First-principles data

[r²SCAN] tetragonal ThMn2P2 in I4/mmm: mean atomic volume = 17.1 Å³/atom
[r2SCAN+U] tetragonal K2CoPdF6 in P4/mbm: mean atomic volume = 14.3 Å³/atom
[r²SCAN] GdIrSi3 in I4mm: mean atomic volume = 17.2 Å³/atom
[r2SCAN+rVV10] CsMo3Te6 in P-1, no spin: mean atomic volume = 32.6 Å³/atom
[PBE] cubic YScMgZn in F-43m: mean atomic volume = 22.9 Å³/atom
[PBE] rhombohedral Sm2Ni3Ge in R-3m: mean atomic volume = 16.9 Å³/atom
[r2SCAN+rVV10] monoclinic Mg2CrI6 in C2/m: mean atomic volume = 33.9 Å³/atom
[HSE06+D3] TlLuO2 in R-3m: mean atomic volume = 16.1 Å³/atom
[r2SCAN+rVV10] tetragonal Mn2Sb: mean atomic volume = 18.3 Å³/atom; vs experimental value: volume 18.17 Å³/atom (diffraction)
[r2SCAN+U] triclinic CoThI5F in P1: mean atomic volume = 41.0 Å³/atom
[r2SCAN+U] cubic Ba2NiTcO6 in Fm-3m: mean atomic volume = 13.0 Å³/atom
[r²SCAN] orthorhombic Lu2B3 in Cmcm: mean atomic volume = 12.9 Å³/atom
[r2SCAN+rVV10] monoclinic NaBe2AlTe4 in Pc: mean atomic volume = 27.5 Å³/atom
[r²SCAN] monoclinic NaGeO(AsO4) in C2/c: mean atomic volume = 11.1 Å³/atom
[PBE] orthorhombic CrCoB in Ima2: mean atomic volume = 8.9 Å³/atom
[HSE06] K2Be(SO4)2 in P1: mean atomic volume = 15.3 Å³/atom
[r²SCAN] orthorhombic NaPrMn2O6 in Cmmm: mean atomic volume = 10.5 Å³/atom
[r2SCANh] tetragonal KNaO in I-4: mean atomic volume = 17.6 Å³/atom
[r2SCAN+rVV10] monoclinic AuBr3 in P21/c: mean atomic volume = 30.1 Å³/atom
[r2SCAN+U] KCoVO4 in Cc: mean atomic volume = 16.3 Å³/atom
[r2SCAN+rVV10] monoclinic (H3O)Br·H2O in Cm: mean atomic volume = 10.5 Å³/atom
[r²SCAN] cubic Fe4N3 in Pm-3m: mean atomic volume = 9.6 Å³/atom
[r²SCAN] CePd6Bi in I4mm: mean atomic volume = 17.6 Å³/atom
[r²SCAN] LuB3C3 in R-3c: mean atomic volume = 10.9 Å³/atom